DFT results

formula  space group  case  functional  remark  result  measured
trigonal B6NP4As  P3m1  -  DFT-r2SCAN  -  lattice constant a 3.141 Å; lattice constant c 15.56 Å; density 3.468 g/cm³; mean distance to the nearest neighbour 1.881 Å  -
Kr  Fm-3m  at 6 GPa  HSE06+D3  -  lattice constant a 4.979 Å; density 4.508 g/cm³; mean distance to the nearest neighbour 3.521 Å; shortest distance from Kr to its first shell of neighbours 3.521 Å; longest distance from Kr to its first shell of neighbours 3.521 Å; change in volume -43.41 %  Kr (fcc, Fm-3m) at ambient pressure: a = 5.72 Å; Kr (solid, Fm-3m) at ambient pressure: density 3.09 g/cm³ (solidified gas)
hexagonal Mg3Y3Au2Cu  P-62m  -2.4% (11-20) biaxial strain  DFT-r2SCAN  -  lattice constant a 7.501 Å; lattice constant c 3.910 Å; density 6.779 g/cm³; mean distance to the nearest neighbour 2.825 Å; shortest distance from Cu to its first shell of neighbours 2.656 Å; longest distance from Cu to its first shell of neighbours 2.697 Å  -
tetragonal V8Co  I4/mmm  -  DFT-r2SCAN  -  lattice constant a 8.792 Å; lattice constant c 2.984 Å; density 6.717 g/cm³; mean distance to the nearest neighbour 2.537 Å  -
monoclinic V2OH2F2  C2/c  -  DFT-HSE06  -  lattice constant a 12.62 Å; lattice constant b 4.765 Å; lattice constant c 5.250 Å; density 3.397 g/cm³; mean distance to the nearest neighbour 1.846 Å; β of the conventional cell 102.1 °  -
triclinic C7H7Cl2CuN7  P-1  at 1.5 GPa  r2SCAN+D3(BJ)  -  lattice constant a 6.812 Å; lattice constant b 7.777 Å; lattice constant c 10.30 Å; density 2.077 g/cm³; mean distance to the nearest neighbour 1.274 Å; shortest distance from Cl to its first shell of neighbours 2.209 Å  -
RuNi4Al5  P4/mmm  +0.75% uniaxial strain along [001]  DFT-r2SCAN  -  lattice constant a 2.919 Å; lattice constant c 14.21 Å; density 6.457 g/cm³; mean distance to the nearest neighbour 2.500 Å; shortest distance from Ni to its first shell of neighbours 2.488 Å; longest distance from Ni to its first shell of neighbours 2.919 Å  -
orthorhombic FeCoB2  Amm2  -  DFT-PBEsol  -  lattice constant a 3.001 Å; lattice constant b 2.831 Å; lattice constant c 7.255 Å; density 7.351 g/cm³; mean distance to the nearest neighbour 1.959 Å; shortest distance from Co to its first shell of neighbours 2.083 Å  -
cubic Cr3Pd  Pm-3n  -  DFT-r2SCAN  -  lattice constant a 4.611 Å; density 8.888 g/cm³; mean distance to the nearest neighbour 2.374 Å  -
C10H8N2S2  P21/c  -  HSE06+D3  -  lattice constant a 8.143 Å; lattice constant b 6.518 Å; lattice constant c 9.800 Å; density 1.518 g/cm³; mean distance to the nearest neighbour 1.236 Å; β of the conventional cell 112.1 °  -
monoclinic HfZrTi2Si8  Pm  +0.8% (100) biaxial strain  DFT-r2SCAN  -  lattice constant a 7.182 Å; lattice constant b 3.637 Å; lattice constant c 7.382 Å; density 5.242 g/cm³; mean distance to the nearest neighbour 2.530 Å; shortest distance from Zr to its first shell of neighbours 2.698 Å  -
trigonal Ag7Ga2  P-3m1  [0001] axis strained uniaxially by -1%  DFT-r2SCAN  -  lattice constant a 4.592 Å; lattice constant c 8.381 Å; density 9.708 g/cm³; mean distance to the nearest neighbour 2.738 Å; shortest distance from Ag to its first shell of neighbours 2.709 Å; longest distance from Ag to its first shell of neighbours 3.419 Å  -
Ta7Co6 μ phase  -  +0.5% (0001) biaxial strain  DFT-r2SCAN  -  lattice constant a 4.960 Å; lattice constant c 25.94 Å; density 14.61 g/cm³; mean distance to the nearest neighbour 2.543 Å; shortest distance from Co to its first shell of neighbours 2.422 Å; longest distance from Co to its first shell of neighbours 3.020 Å  -
CH3F2NOS  P-1  +2% biaxial strain in the (100) plane  HSE06+D3  -  lattice constant a 5.059 Å; lattice constant b 6.366 Å; lattice constant c 7.150 Å; density 1.808 g/cm³; mean distance to the nearest neighbour 1.302 Å; shortest distance from N to its first shell of neighbours 1.447 Å  CH3F2NOS (P-1): a = 5.22, b = 6.383, c = 7.041 Å (single crystal, 140 K, single-crystal X-ray diffraction, on the paper's own axes)
orthorhombic V11Mo  Immm  -  DFT-r2SCAN  -  lattice constant a 4.217 Å; lattice constant b 5.991 Å; lattice constant c 12.76 Å; density 6.759 g/cm³; mean distance to the nearest neighbour 2.561 Å; shortest distance from V to its first shell of neighbours 2.537 Å  -
Ti3Si2GeN8  Cm  at 10 GPa  DFT-HSE06  -  lattice constant a 10.13 Å; lattice constant b 5.723 Å; lattice constant c 5.635 Å; density 4.786 g/cm³; mean distance to the nearest neighbour 1.820 Å; mean distance from the Ti site to its first shell of neighbours 1.984 Å  -
orthorhombic Mg3VO4  Cmmm  -  DFT-r2SCAN  -  lattice constant a 6.008 Å; lattice constant b 8.476 Å; lattice constant c 2.962 Å; density 4.136 g/cm³; mean distance to the nearest neighbour 2.095 Å  -
Cs2KSbF6  Fm-3m  -  DFT-HSE06  -  lattice constant a 9.571 Å; density 4.096 g/cm³; mean distance to the nearest neighbour 2.472 Å  -
BaCrF6  Fm-3m  spins parallel  DFT-PBEsol  -  lattice constant a 8.765 Å; density 2.992 g/cm³; mean distance to the nearest neighbour 1.915 Å  -
tetragonal Ni4Al  I4/m  -  DFT-r2SCAN  -  lattice constant a 5.528 Å; lattice constant c 3.558 Å; density 7.995 g/cm³; mean distance to the nearest neighbour 2.441 Å  -
CdSn5O6  -  sheet  DFT-r2SCAN  -  lattice constant a 4.136 Å; lattice constant b 10.72 Å; mean distance to the nearest neighbour 2.164 Å; height between the outermost atoms 2.373 Å  -
CaAgZnSi2  F222  I-4m2 order  DFT-r2SCAN  -  lattice constant a 5.914 Å; lattice constant b 5.921 Å; lattice constant c 10.50 Å; density 4.867 g/cm³; mean distance to the nearest neighbour 2.583 Å  -
orthorhombic La3In3Si  Imm2  -  DFT-PBEsol  -  lattice constant a 4.475 Å; lattice constant b 4.499 Å; lattice constant c 19.86 Å; density 6.557 g/cm³; mean distance to the nearest neighbour 2.926 Å  -
Mo2WVSe5Te3  Pm  at 3 GPa  r2SCAN+D3(BJ)  -  lattice constant a 5.810 Å; lattice constant b 3.354 Å; lattice constant c 12.94 Å; density 7.928 g/cm³; mean distance to the nearest neighbour 2.539 Å; shortest distance from V to its first shell of neighbours 2.456 Å  -
MnFe2Sn3  Cmmm  -  DFT-r2SCAN  -  lattice constant a 5.341 Å; lattice constant b 9.332 Å; lattice constant c 4.528 Å; density 7.693 g/cm³; mean distance to the nearest neighbour 2.692 Å  -
tetragonal Fe5B2Si  I4/mcm  -  DFT-PBEsol  -  lattice constant a 5.465 Å; lattice constant c 10.17 Å; density 7.194 g/cm³; mean distance to the nearest neighbour 2.092 Å  a = 5.54, c = 10.32 Å (Cr5B3 type)
trigonal Hf3Br2Cl4  P3m1  -  HSE06+D3  -  lattice constant a 3.355 Å; lattice constant c 20.69 Å; density 6.891 g/cm³; mean distance to the nearest neighbour 2.607 Å; shortest distance from Br to its first shell of neighbours 2.685 Å; longest distance from Br to its first shell of neighbours 2.686 Å  -
VFeCoPt  Pmmm  -  DFT-PBEsol  doubtful  lattice constant a 3.605 Å; lattice constant b 3.664 Å; lattice constant c 3.668 Å; density 12.37 g/cm³; mean distance to the nearest neighbour 2.570 Å  -
MgMoF6  P-31c  +1.6% biaxial strain in the (0001) plane  DFT-HSE06  -  lattice constant a 5.149 Å; lattice constant c 9.467 Å; density 3.579 g/cm³; mean distance to the nearest neighbour 1.961 Å; shortest distance from F to its first shell of neighbours 1.954 Å; longest distance from F to its first shell of neighbours 2.007 Å  -
Ca4Cu3Zn  Pmm2  -  DFT-r2SCAN  -  lattice constant a 4.234 Å; lattice constant b 4.266 Å; lattice constant c 10.80 Å; density 3.545 g/cm³; mean distance to the nearest neighbour 2.749 Å  -
tetragonal Ba2NiPtRu2Ge4  P-4m2  +0.75% (001) biaxial strain  DFT-r2SCAN  -  lattice constant a 4.162 Å; lattice constant c 12.34 Å; density 7.933 g/cm³; mean distance to the nearest neighbour 2.634 Å; shortest distance from Pt to its first shell of neighbours 2.457 Å; longest distance from Pt to its first shell of neighbours 2.457 Å  -
Y3Pd2Al7  R-3m  -1% uniaxial strain along [0001]  DFT-r2SCAN  -  lattice constant a 5.499 Å; lattice constant c 25.70 Å; density 4.948 g/cm³; mean distance to the nearest neighbour 2.736 Å; shortest distance from Pd to its first shell of neighbours 2.559 Å; longest distance from Pd to its first shell of neighbours 2.610 Å  -